Computed values

| crystal | symmetry | case | functional | remark | calculated smallest direct gap [eV] | lab value |
|---|---|---|---|---|---|---|
| InGa2N3 | R3 | +2.4% (0001) biaxial strain, out-of-plane dimension fixed | PBE0@PBE | - | 2.141 | - |
| ordered Si0.125Ge0.875 | Pmm2 | +1% equibiaxial strain in (100) | PBE0 | doubtful: the run may have ended in a false, metastable or unconverged electronic or spin state | 0.216 | - |
| Ge5Si9 | R3m | +1% (10-10) biaxial strain, out-of-plane dimension fixed | GFN1-xTB (tight binding) | - | 0.956 | - |
| TiO2 (anatase) | - | under uniaxial strain of -2.25% in the [001] direction, other dimensions fixed | GW (G0W0 from PBEsol) | - | 3.987 | unstrained TiO2 (anatase, I41/amd): smallest direct gap 3.5 eV |
| zinc-blende TiC | F-43m | - | revPBE | - | 0.443 | - |
| ordered ZnSe0.5Te0.5 | R3m | - | r2SCAN | - | 1.047 | ZnSe0.5Te0.5 (alloy, F-43m): band gap 2.12 eV |
| Cs5SeCl3 | P-62m | - | LDA | - | 0.801 | - |
| Mg4Zn3O7 | R-3m | - | r2SCAN | - | 2.672 | - |
| HgGeBr5Cl | - | two-dimensional (2D) nanosheet | HSE06@PBE | - | 2.547 | - |
| Mg5ZnO6 | P31m | +2% equibiaxial strain in (10-10) | HSE06@PBE | - | 4.665 | - |
| Mg4SnSiO8 | P3m1 | keeping the Mg4GeSiO8 lattice | HSE06 | - | 5.023 | - |
| BN | Fmm2 | at a pressure of 3 GPa | GFN1-xTB (tight binding) | - | 3.758 | BN (hexagonal (layered), P63/mmc): smallest direct gap 6.42 eV (film, 300 K, photocurrent excitation spectroscopy) |
| HfTiO4 | Pc | on the lattice of HfZrO4 | r2SCAN | - | 3.235 | - |
| wurtzite CuCl | - | - | HSE06 | - | 2.382 | CuCl (F-43m): band gap 3.4 eV (direct) |
| half-Heusler HfPtGe | - | - | PBE | - | 1.095 | - |
| W2MoS3Se3 | Cm | - | optB86b-vdW | - | 1.408 | - |
| RbCl | P63/mmc | - | GW (G0W0 from PBE) | - | 7.516 | RbCl (Fm-3m): band gap 8.3 eV |
| ordered W0.5Mo0.5Se2 | - | two-dimensional (2D) nanosheet | PBEsol | - | 1.466 | - |
| ZnCdGeSiO6 | R3 | - | PBEsol+D3(BJ) | - | 2.655 | - |
| TeSe5 | C2 | +2.4% equibiaxial strain in (001) | PBEsol+D3 | - | 0.368 | - |
| AuGaH4 | Cmmm | keeping the AuInH4 lattice | revPBE | - | 1.338 | - |
| 1T-SnSe2 | P-3m1 | under uniaxial strain of +3% in the [1-100] direction, other dimensions fixed | GW (G0W0 from PBE) | - | 1.007 | unstrained SnSe2 (CdI2 type (C6), P-3m1): smallest direct gap 1.62 eV (direct transition, optical absorption) |
| LaScO3 | P3m1 | at 12 GPa | HSE06 | doubtful: the step to a band edge, which was taken from another method's bands, may not hold here | 5.670 | LaScO3 (Pnma) at ambient pressure: band gap 6.0 eV (onset of optical conductivity) |
| ordered Sn1.5Ge1.5N4 | R3 | -2.4% equibiaxial strain in (0001) | PBEsol | - | 0.937 | - |